compound & symmetry & system & theory & remark & result & measured \\
\hline
corundum-type In2O3 & R-3c & Cu substituting for In, 6.25% Cu & DD-RSH-CAM & - & calculated widest gap near the Fermi level 3.974 eV; calculated gap between filled and empty levels 3.974 eV; net spin moment of the cell 2 μB; largest spin moment on one atom 1.375 μB & undoped In2O3 (corundum type, R-3c): band gap 3.0 eV (approximate) \\
Zn2SnSi2O8 & C2/m & neutral H interstitial, 26-atom cell & hybrid DFT (HSE06) & - & calculated widest gap near the Fermi level 2.862 eV; calculated gap between filled and empty levels 0.000 eV & - \\
NaZnSeH & R-3m & Cd substituting for Zn, 1 in 8 & DFT (PBEsol) & - & calculated widest gap near the Fermi level 1.972 eV; calculated gap between filled and empty levels 1.972 eV & - \\
Ag$_{3}$TaSSe$_{3}$ & R3m & neutral S monovacancy, calculated in a cell of 32 atoms & B1WC & - & calculated widest gap near the Fermi level 2.448 eV; calculated gap between filled and empty levels 2.448 eV & - \\
La$_{5}$AlSe$_{8}$ (lanthanum aluminum selenide) & I$\bar{4}$ & - & hybrid DFT (HSE06) & doubtful & calculated widest gap near the Fermi level 1.072 eV & - \\
FrLiWO$_{4}$ (francium lithium tungsten oxide) & I$\bar{4}$ & - & HSE12 & - & calculated widest gap near the Fermi level 6.414 eV; calculated gap between filled and empty levels 6.414 eV & - \\
Sr$_{2}$Sn$_{3}$O$_{8}$ (strontium tin oxide) & C2/m & substitutional S on the O site (site 2 of 3), 1 in every 16 substituted & hybrid DFT (HSE06) & - & calculated widest gap near the Fermi level 3.541 eV; calculated gap between filled and empty levels 3.541 eV & - \\
scheelite-type scandium orthovanadate & - & substitutional La on the vanadium site, 1 in every 8 substituted & PBE0 & - & calculated widest gap near the Fermi level 2.716 eV; net spin moment of the cell 2 μB; largest spin moment on one atom 0.367 μB & undoped ScVO4 (I41/amd): optical gap 3.49 eV (77 K, lowest band of the luminescence excitation spectrum) \\